Calculated properties

Crystal & Symmetry & System & expt. & Theory & Remark & Conduction band minimum below the vacuum level [eV] \\
\hline
Ba$_2$TeF$_2$ & I4/mmm, #139 & (101) slab, outermost layer Ba, subsurface F, from the bulk band edges & - & HSE06 & - & -0.37 \\
BaGa$_2$Si$_2$O$_8$ & C2/c, #15 & (110) slab, outermost layer O, subsurface Si, from the bulk band edges & - & HSE06 & - & 2.56 \\
C$_{10}$H$_8$CdCl$_2$N$_2$ & Pban, #50 & (010) slab, outermost layer 2 H, subsurface 2 H and Cl, from the bulk band edges & - & HSE06 & - & 3.02 \\
Ag2MgGeS4 & Pmn21 & (110) surface, ending in Mg over S, from the bulk band edges & - & r2SCAN & - & 4.09 \\
C$_3$H$_9$F$_6$N$_3$O$_2$V$_2$ & P222$_1$, #17 & (010) slab, outermost layer 2 H, subsurface HC$_2$ (out of H$_4$C$_2$), half a plane of H, half a plane of N, half a plane of H, 2 N, 3 H (out of H$_4$C$_2$), 2 F, C and 2 F, from the bulk band edges & - & r²SCAN+U+rVV10 & - & 1.35 \\
AgPtTeO$_6$ & C2/c, #15 & (001) slab, outermost layer half a plane of Ag, subsurface 3 O, from the bulk band edges & - & HSE06 & - & 5.76 \\
GeS & P4/nmm, #129 & (100) slab, outermost layer GeS, subsurface GeS, from the bulk band edges & GeS (Pnma): electron affinity = 4.11 eV (photoemission ionisation energy minus band gap) & HSE06 & - & 3.85 \\
Na$_2$CN$_2$ & C2/m, #12 & (010) slab, outermost layer Na$_2$CN$_2$, subsurface Na$_2$CN$_2$, from the bulk band edges & - & HSE06 & - & 0.56 \\
BaSrNb$_4$O$_{12}$ & P4/mmm, #123 & (100) slab, outermost layer half a plane of O, subsurface BaNb$_2$O$_2$, from the bulk band edges & - & HSE06 & - & 4.62 \\
SrRh$_2$O$_6$ & P$\bar{3}$1m, #162 & (10$\bar{1}$0) slab, outermost layer half a plane of SrO$_2$, subsurface Rh, from the bulk band edges & - & HSE06 & - & 4.68 \\
InVF$_4$ & C2/c, #15 & (31$\bar{1}$) slab, outermost layer F, subsurface F and F, from the bulk band edges & - & HSE06 & - & 3.29 \\
Al2GeO4F2 & Pnma & (100) surface, ending in half a plane of O2F4 over 2 Al, from the bulk band edges & - & r2SCAN & - & 5.15 \\
Hf2NiRuSb2 & I-42d & (110) surface, ending in Hf2NiRuSb2 over Hf2NiRuSb2, from the bulk band edges & - & HSE06 & - & 3.46 \\
Li$_8$PbO$_6$ & R$\bar{3}$, #148 & (2$\bar{1}$$\bar{1}$6) slab, outermost layer O, subsurface Li$_3$O$_2$, from the bulk band edges & - & HSE06 & - & 2.01 \\
Sb$_3$AsSe$_6$ & P2$_1$/m, #11 & (001) slab, outermost layer Se, subsurface Sb and Se, from the bulk band edges & - & r²SCAN+rVV10 & - & 4.70 \\
MgBe$_2$S$_3$ & Cc, #9 & (010) slab, outermost layer MgBeS, subsurface S, from the bulk band edges & - & r2SCAN & - & 2.68 \\
BaSr$_3$Zr$_4$O$_{12}$ & Pm, #6 & (010) slab, outermost layer 2 O, subsurface 2 Zr, from the bulk band edges & - & HSE06 & - & 1.28 \\
Cu$_2$FeSiSe$_4$ & I$\bar{4}$2m, #121 & (001) slab, outermost layer half a plane of Cu, subsurface 2 Se, from the bulk band edges & - & r2SCAN & - & 4.18 \\
columbite-type MgV2O6 & Pbcn & (010) surface, ending in 2 O over 2 O, 2 O and MgV2, from the bulk band edges & - & HSE06 & - & 5.64 \\
DyFeO3 & Pnma & (001) surface, ending in O over 2 O and Dy, from the bulk band edges & - & HSE06 & 4f levels left out & 2.39 \\
C$_{14}$H$_{20}$CoCuN$_4$O$_{12}$ & P$\bar{1}$, #2 & ($\bar{1}$11) slab, outermost layer H, subsurface H and O, from the bulk band edges & - & HSE06 & - & 3.12 \\
Mg$_2$SnGeN$_4$ & Pmn2$_1$, #31 & (110) slab, outermost layer SnN, subsurface Mg, from the bulk band edges & - & r2SCAN & - & 3.01 \\
K$_2$Be(SeO$_4$)$_2$·2H$_2$O & P2$_1$/c, #14 & (100) slab, outermost layer O, subsurface O and H, from the bulk band edges & - & HSE06 & - & 2.36 \\
β-BaP$_2$O$_6$ & - & (011) slab, outermost layer BaO, subsurface PO$_2$, from the bulk band edges & - & HSE06 & - & -0.28 \\